DFT results

r2SCAN run on orthorhombic Al4AsP3 [Amm2] (remark: without LO-TO splitting) finished: top optical phonon = 432 cm⁻¹
LDA run on Se [P3121] (remark: without LO-TO splitting) finished: top optical phonon = 198 cm⁻¹ [experiment: highest zone-centre phonon 237 cm⁻¹ (trigonal, A1 mode, Raman scattering)]
WC run on CuPt-ordered GaInSb2 (remark: without LO-TO splitting) finished: top optical phonon = 211 cm⁻¹
PBEsol run on MgZnO2 [Pmmn], +1% biaxial strain in the (010) plane (remark: without LO-TO splitting) finished: top optical phonon = 512 cm⁻¹
LDA run on cubic STO [Pm-3m], biaxial ε∥ = +1%, (001) plane (remark: without LO-TO splitting) finished: top optical phonon = 561 cm⁻¹ [experiment: unstrained SrTiO3 (cubic perovskite, Pm-3m): highest zone-centre phonon 546 cm⁻¹ (earlier experimental reports)]
PET-OMAD-S (machine-learned potential) run on CuPt-type As2GaIn, biaxial ε∥ = -1%, (0001) plane (remark: without LO-TO splitting) finished: top optical phonon = 243 cm⁻¹
PBE run on tetragonal BaO6PbSn2 [P4/mmm] (remark: without LO-TO splitting) finished: top optical phonon = 681 cm⁻¹
PET-OMat-S (machine-learned potential) run on rhombohedral Ge3Si [R3m], applied [0001]–[11-20] shear of +3.6% (remark: without LO-TO splitting) finished: top optical phonon = 385 cm⁻¹
MACE-MPA-0 (machine-learned potential) run on tetragonal NbO8Ti2Zr [P-4m2] (remark: without LO-TO splitting) finished: top optical phonon = 643 cm⁻¹
PET-OMAD-S (machine-learned potential) run on Ag3I2Br [P-6m2] (remark: without LO-TO splitting) finished: top optical phonon = 114 cm⁻¹
PET-MAD-S 1.6+D3(BJ) (machine-learned potential) run on tetragonal GaIn5P6 [P-4m2] (remark: without LO-TO splitting) finished: top optical phonon = 356 cm⁻¹
MACE-MPA-0 (machine-learned potential) run on tetragonal CaO6Sn2Sr [I-42m] (remark: without LO-TO splitting) finished: top optical phonon = 726 cm⁻¹
r2SCAN+D3(BJ) run on trigonal tellurium [P3121], biaxial ε∥ = +2%, (0001) plane (remark: without LO-TO splitting) finished: top optical phonon = 142 cm⁻¹ [experiment: unstrained Te (P3221): highest zone-centre phonon 141 cm⁻¹ (Raman at room temperature)]
PET-OMat-S (machine-learned potential) run on InGa2P2Sb [Imm2] (remark: without LO-TO splitting) finished: top optical phonon = 337 cm⁻¹
PET-OMat-S (machine-learned potential) run on CoPtNi2 [C2/m] (remark: without LO-TO splitting) finished: top optical phonon = 256 cm⁻¹
PBEsol run on cubic C4Si3Sn [P-43m], ε_[111] = -2.4%, uniaxial (remark: without LO-TO splitting) finished: top optical phonon = 802 cm⁻¹
PET-OMAD-S (machine-learned potential) run on trigonal C2GeSn3 [P3m1] (remark: without LO-TO splitting) finished: top optical phonon = 621 cm⁻¹
SevenNet-l3i5 (machine-learned potential) run on orthorhombic La4N2O3 [Pnnm] (remark: without LO-TO splitting) finished: top optical phonon = 537 cm⁻¹
PBEsol run on MnSe [Fm-3m] (remark: without LO-TO splitting) finished: top optical phonon = 177 cm⁻¹
rev-vdW-DF2 run on hexagonal boron arsenide [P63/mmc] (remark: without LO-TO splitting) finished: top optical phonon = 821 cm⁻¹ [experiment: BAs (zinc blende, F-43m): highest zone-centre phonon 697.7 cm⁻¹ (single crystal, Raman spectroscopy)]
PET-MAD-S 1.6+D3(BJ) (machine-learned potential) run on trigonal S4TiZr [P3m1], ε_[11-20] = -1.5%, uniaxial (remark: without LO-TO splitting) finished: top optical phonon = 387 cm⁻¹
LDA run on iron(II) selenide, isolated sheet, +1% equibiaxial in-plane strain (remark: doubtful; without LO-TO splitting) finished: top optical phonon = 352 cm⁻¹
r2SCAN run on MoSi2-type Al2Os, biaxial ε∥ = +1.6%, (001) plane (remark: without LO-TO splitting) finished: top optical phonon = 469 cm⁻¹
SevenNet-l3i5 (machine-learned potential) run on hexagonal AlAsBaF2O3 [P-62c] (remark: without LO-TO splitting) finished: top optical phonon = 669 cm⁻¹